DFT results

According to HSE06 hybrid DFT, O_F in CaCrF4 in I4/mcm (on 1 of 16 sublattice sites) has a calculated maximum bandgap in the neighbourhood of the Fermi energy of 2.820 eV, a calculated energy gap between occupied and unoccupied states of 2.820 eV, a net spin magnetic moment per cell of 15 μB and a maximum atom-resolved spin moment of 3.724 μB.
At the r2SCAN meta-GGA level, a neutral O vacancy (site 4 of 4) in SnSi3O8 in C2 (24-atom cell) shows a calculated maximum bandgap in the neighbourhood of the Fermi energy of 4.412 eV and a calculated energy gap between occupied and unoccupied states of 4.412 eV.
At the r2SCAN meta-GGA level, Ge_Al (next to 2 P and 2 Sb) in Ga3Al3P4Sb2 in Pmm2 (16.7% Ge substitution) shows a calculated maximum bandgap in the neighbourhood of the Fermi energy of 0.334 eV and a calculated energy gap between occupied and unoccupied states of 0.000 eV.
At the DFT (PBE) level, V_O[0] in 3R-CuInO2 (28-atom host supercell) shows a calculated maximum bandgap in the neighbourhood of the Fermi energy of 1.235 eV and a calculated energy gap between occupied and unoccupied states of 1.235 eV.
According to rev-vdW-DF2, ordered W0.75Mo0.25Te2 in P-6m2 has a calculated maximum bandgap in the neighbourhood of the Fermi energy of 0.747 eV and a calculated energy gap between occupied and unoccupied states of 0.747 eV.
At the DFT (PBE) level, a neutral Zn vacancy in ZnTe in I-4m2 (under -1.2% of biaxial strain in the (001) plane, 32-atom cell) shows a calculated maximum bandgap in the neighbourhood of the Fermi energy of 1.131 eV and a calculated energy gap between occupied and unoccupied states of 0.000 eV. Experiment gives undoped ZnTe (cubic, F-43m) a band gap of 2.28 eV (300 K, direct).
At the PBE+D3(BJ) level, ordered MoS1.5Se0.5 in R3m shows a calculated maximum bandgap in the neighbourhood of the Fermi energy of 0.694 eV and a calculated energy gap between occupied and unoccupied states of 0.694 eV. Measurements on MoS1.5Se0.5 (alloy, P63/mmc) find an optical gap of 1.79 eV (1 layer, photoluminescence).
At the r2SCAN+D3(BJ) level, BaSb2O6 in P-31m shows a calculated maximum bandgap in the neighbourhood of the Fermi energy of 3.643 eV and a calculated energy gap between occupied and unoccupied states of 3.643 eV.